Compound  Space group  System  Method  Remark  Result  experiment
bismuth orthoniobate  I41/amd, no. 141  -  PBEsol  -  calculated VBM–CBM gap 2.71 eV  BiNbO4 (phase not stated): band gap 3.5 eV
C2NbV2  C2/c, no. 15  -  TM  -  calculated VBM–CBM gap 0.00 eV  -
In6Ir  P4/mmm, no. 123  at p = 4 GPa  LDA  doubtful  DOS within ~0.2 eV of EF 0.404 states/eV per atom  -
Hf4S6Se4Ti  P3m1, no. 156  +0.5% uniaxial strain parallel to [1-100]  rVV10  -  volume 23.4 Å3/atom  -
Nb5VSn2  P-4m2  -  r2SCAN  -  volume 18.1 Å3/atom  -
F6MgPb  Fm-3m, no. 225  -  r2SCAN+rVV10+SOC  -  volume 16.3 Å3/atom  F6MgPb (R-3): volume 13.88 Å³/atom (diffraction)
AlGa3N2Sb2  R3m, no. 160  -  r2SCAN  without LO-TO splitting  maximum zone-center phonon frequency (no LO-TO splitting) 735 1/cm  -
CHf2Sb  R-3m, no. 166  -  PBEsol  -  volume 17.2 Å3/atom  -
Mg2CdHgS2Se2  Pmm2  -  r2SCAN  -  longest Mg–neighbour distance in the first coordination sphere 2.564 angstrom  -
Ag3Cs3P2  R-3m, no. 166  -  PET-OMAD-S (machine-learned potential)  -  lowest zone-center optical phonon frequency (negative if imaginary) 45.62 1/cm  -
Li2Ta2SeS3  P3m1  -1.5% uniaxial strain along [1-100]  PET-OMat-S (machine-learned potential)  -  volume 16.3 Å3/atom  -
HfPtSSe3  Pm, no. 6  -  optB88-vdW  -  lowest zone-center optical phonon frequency (negative if imaginary) 64.21 1/cm  -
AlInSc2  Fm-3m, no. 225  with the lattice vectors of Sc2ZnIn  AM05  -  DOS within ~0.2 eV of EF 0.489 states/eV per atom; mean Fermi speed 2.777 10⁵ m/s  -
NbTaW4  Cmmm, no. 65  -  HSE06  -  calculated VBM–CBM gap 0.00 eV  -
AuGeTaO5  C2/c  -  r2SCAN  without LO-TO splitting  maximum zone-center phonon frequency (no LO-TO splitting) 928 1/cm  -
Hf2AlC  R3m  on the lattice of Hf2GaC  HSE03  -  calculated VBM–CBM gap 0.00 eV  -
BaPtSe6  P-1, no. 2  -  HSE06  -  volume 34.6 Å3/atom  -
Si4W3  I4/mmm, no. 139  [110]–[001] shear strain: +2.25%  r2SCAN  -  avg. NN distance rNN 2.559 angstrom; shortest center-to-vertex distance in the Si coordination polyhedron 2.543 angstrom; longest Si–neighbour distance in the first coordination sphere 3.182 angstrom  -
Br2GaI  P-1, no. 2  -  BEEF-vdW  -  electron effective mass 1.66 m0  -
As2Ir2Zr  I4/mmm, no. 139  -  HSE06  -  lowest zone-center optical phonon frequency (negative if imaginary) 23.29 1/cm  -
Br4Cl2RbScZn  C2, no. 5  -  r2SCAN  doubtful  electron effective mass 1.66 m0  -
AlInLaY  F-43m, no. 216  with the lattice vectors of LaYInZn  HSE06  without LO-TO splitting  maximum zone-center phonon frequency (no LO-TO splitting) 211 1/cm  -
SrCu2O2  I41/amd  +0.5% biaxial strain in the (001) plane  PBEsol  -  energy difference ΔE with respect to the unstrained lattice 0.129 meV/atom; mean in-plane stress σ∥ (positive = tensile) 0.477 GPa  -
Ni2Si2Yb  I4/mmm, no. 139  +1.5% (100) biaxial strain, out-of-plane dimension fixed  r2SCAN  -  DOS within ~0.2 eV of EF 1.386 states/eV per atom; energy difference ΔE with respect to the unstrained lattice 6.011 meV/atom; mean in-plane stress σ∥ (positive = tensile) 4.273 GPa  -
GaTi6Zn  Pm-3, no. 200  -  BEEF-vdW  -  volume 16.2 Å3/atom  -
AlTi5  Cmmm, no. 65  -  HSE06  doubtful: it includes the strain energy of another functional's geometry  formation enthalpy -0.14 eV per atom  -
calcium thioaluminate  I422, no. 97  -  WC  -  volume 21.2 Å3/atom  -
In2N6Sc3Y  P-3m1, no. 164  -  r2SCAN+rVV10  -  electron effective mass 0.52 m0  -
NbO6SnTa  Cm, no. 8  (001) in-plane biaxial strain of +1%  HSE06  -  calculated VBM–CBM gap 3.28 eV  -
GeO8Sn3  P-4m2, no. 115  (110) in-plane biaxial strain of +2%  r2SCAN+D3(BJ)-ATM  -  energy difference ΔE with respect to the unstrained lattice 6.542 meV/atom; mean in-plane stress σ∥ (positive = tensile) 4.081 GPa  -
cadmium dichloride  P-3m1, no. 164  -  LDA  -  volume 22.9 Å3/atom  CdCl2 (R-3m): volume 24.94 Å³/atom (diffraction)
FeGa12Ru3  Amm2, no. 38  (001) in-plane biaxial strain of +3.6%  PBEsol  -  volume 17.7 Å3/atom  -